DFT results

Compound	Space group	System	Functional	Remark	Result	observed
monoclinic InGa₂AlO₆	Cm	-	GGA-PBE	-	unit cell dimension a 12.72 Å; b-axis lattice constant 3.136 Å; c-axis length 5.954 Å; ρ 5.407 g cm⁻³; avg. NN distance r_NN 1.873 Å; β (conventional cell) 102.8 deg	-
trigonal Sn₂SSe₃	P3̄m1	under an applied pressure of 0.5 GPa	PBE+D3(BJ)	-	m_h* (harmonic average over directions) 0.565 m0	-
tetragonal LaIrP	I4₁md	-2.25% (110) biaxial strain	GGA-PBEsol	-	atomic volume 19.7 Å3/atom	-
tetragonal LiNbO₃	P4mm	[001], [110] shear strain component = +3.38%	HSE06@PBE	-	calculated direct gap E_g,dir 4.614 eV	unstrained LiNbO3 (R3c): smallest direct gap = 4.12 eV (optical absorption)
PtMoTe4	P2/m	-	PET-OMat-S (machine-learned potential)	doubtful: it includes the strain energy of another functional's geometry	E_form -0.16 eV atom⁻¹	-
MnZn3	Pm-3m	-	GGA-PBEsol	not the ground state	C12 77.53 GPa; C44 80.81 GPa; largest local spin magnetic moment μ_spin 2.630 μ_B; Hill-averaged Poisson ratio 0.257; v_L (polycrystal) 4.782 km/s; transverse wave speed c_T in a polycrystalline solid 2.736 km/s	MnZn3 (α): ordered moment = 2.5 μB (for Mn, neutron diffraction)
orthorhombic Ta₂AsP	Imm2	uniaxial strain ∥ [010]: +1%, transverse dimensions constant	GGA-PBE	-	avg. NN distance r_NN 2.569 Å; shortest Ta nearest-neighbour distance 2.537 Å; longest Ta bond length in the first coordination shell 2.636 Å	-
B1 PbS	-	R3m before relaxation	GGA-PBEsol	-	atomic volume 25.7 Å3/atom	volume = 26.15 Å³/atom (diffraction)
zircon-type ScPO₄	-	+2% (001) biaxial strain	GGA-PBE	-	atomic volume 11.1 Å3/atom	unstrained ScPO4 (I41/amd): volume = 10.43 Å³/atom (diffraction)
tetragonal YTlNi₂F₈	I422	-	PBE+U	-	calculated E_g sampled on the k-grid (possibly larger than the full-zone gap, set to 0 when less than 0.1 eV) 3.60 eV	-
trigonal Hf₅NbN₆	P3̄m1	+1% (0001) biaxial strain	GGA-PBE	-	calculated bandgap energy 0.00 eV	-
tetragonal Li₂CaGeO₄	I4̄2m	-	PW91	-	calculated direct gap E_g,dir 4.290 eV	-
orthorhombic PdNiSi₂	Pmn2₁	+2% (010) biaxial strain	GGA-PBE	-	total DOS at the Fermi energy 0.297 states/eV per atom; ⟨σ_∥⟩ (tension positive) 4.796 GPa	-
hexagonal YScO₃	P6₃/mmc	uniaxial strain ε = -0.8% along [11̄00]	GGA-PBE	-	unit cell dimension a 3.563 Å; c-axis length 12.42 Å; ρ 4.399 g cm⁻³; avg. NN distance r_NN 2.115 Å; shortest O nearest-neighbour distance 2.059 Å; longest O bond length in the first coordination shell 2.307 Å	unstrained YScO3 (perovskite, Pnma): density = 4.931 g/cm³ (from unit-cell volume)
monoclinic TiTaWN₃	Pm	under an applied pressure of 4.5 GPa	r²SCAN	-	longest Ti bond length in the first coordination shell 2.200 Å; volumetric change -1.254 %	-
rhombohedral PbHgSeTe	R3m	-	PBE+D3(BJ)	-	unit cell dimension a 4.520 Å; c-axis length 23.95 Å; ρ 7.223 g cm⁻³; avg. NN distance r_NN 2.818 Å	-
monoclinic WMo₃O₁₂	Pm	-	HSE06@PBE	-	calculated direct gap E_g,dir 3.860 eV	-
orthorhombic NiSb₂	Pnnm	+1.6% (010) biaxial strain	rev-vdW-DF2	-	mean density of states in a window of roughly ±0.2 eV centred on E_F 0.453 states/eV per atom; energy relative to the unstrained structure 5.828 meV/atom; ⟨σ_∥⟩ (tension positive) 2.589 GPa	-
In8Se5S3	P3m1	-	PET-OMat-S+D3(BJ) (machine-learned potential)	-	atomic volume 28.1 Å3/atom	-
monoclinic GeSb₂S₂Te₂	Cm	under an applied pressure of 0.5 GPa	r²SCAN	-	unit cell dimension a 13.28 Å; b-axis lattice constant 5.831 Å; c-axis length 11.89 Å; ρ 5.037 g cm⁻³; avg. NN distance r_NN 2.557 Å; shortest S nearest-neighbour distance 2.329 Å	-
tetragonal CdCrO₂	P4/mmm	-	rev-vdW-DF2	not the ground state	mean density of states in a window of roughly ±0.2 eV centred on E_F 0.613 states/eV per atom; ⟨v_F⟩ 2.353 10⁵ m/s; near-E_F spin polarization 79.61 %; largest local spin magnetic moment μ_spin 2.860 μ_B	-
orthorhombic Fe₃Co₂Ni	Cmmm	-	GGA-PBE	-	unit cell dimension a 3.908 Å; b-axis lattice constant 11.73 Å; c-axis length 3.005 Å; ρ 8.295 g cm⁻³; avg. NN distance r_NN 2.455 Å; shortest Co nearest-neighbour distance 2.445 Å	-
2H-CuGaO2	P63/mmc	+3% biaxial strain in the (0001) plane	GGA-PBEsol	doubtful	m_h* (harmonic average over directions) 3.089 m0	-
monoclinic Mg₃Cd₃Zn₂S₈	C2/m	under an applied pressure of 1.5 GPa	vdW-DF-cx	-	calculated bandgap energy 0.84 eV	-